We ran PBE0 on BaCaHfZrO6 (space group Pmmm) (on the lattice of BaPbHfZrO6) and found that its theoretical Eg^dir is 5.776 eV.

When Ge2SSe (space group #31) (under +1.2% shear between [100] and [001]) is calculated with rVV10, the theoretical Eg^dir is 1.143 eV. Experiment gives unstrained Ge2SSe (alloy, Pnma) a smallest direct gap of 1.38 eV (polarised absorption and photoreflectance).